## In4GaAlP6 (Pm, monoclinic), neutral H in an interstitial position (H_{i}), 24-atom cell, μi = μi(pure element)
PBEsol results
remark: doubtful: it includes the strain energy of another functional's geometry
formation energy: 1.37 eV

## Na2ZnHgAs2 (P-4m2, tetragonal)
r²SCAN results
energy of mixing from NaZnAs and NaHgAs in the P4/nmm structure: 33.65 meV/atom

## RbLuSe2 (R-3m, rhombohedral)
PBE results
volume: 30.0 Å³/atom
experimental value: volume = 29.06 Å³/atom (153 K, diffraction)

## CdBiS2Br (C2/m, monoclinic), (010) surface, 6.0 Å thick film
PBEsol results
electron affinity: 4.59 eV